Calculated properties

When CsCl-type ClH4N (P-43m, no. 215) is calculated with LAK, the atomic volume is 9.3 Å³ per atom.
We ran HSEsol on Br2Ti (P-3m1, no. 164) and found that its atomic volume is 27.5 Å³ per atom.
We ran revPBE+D3 on I4Te (I41/amd, no. 141) and found that its atomic volume is 40.2 Å³ per atom.
When rhombohedral S is calculated with r²SCANh, the atomic volume is 25.6 Å³ per atom. Experiment gives S (R-3) a volume of 23.56 Å³/atom (183 K, diffraction).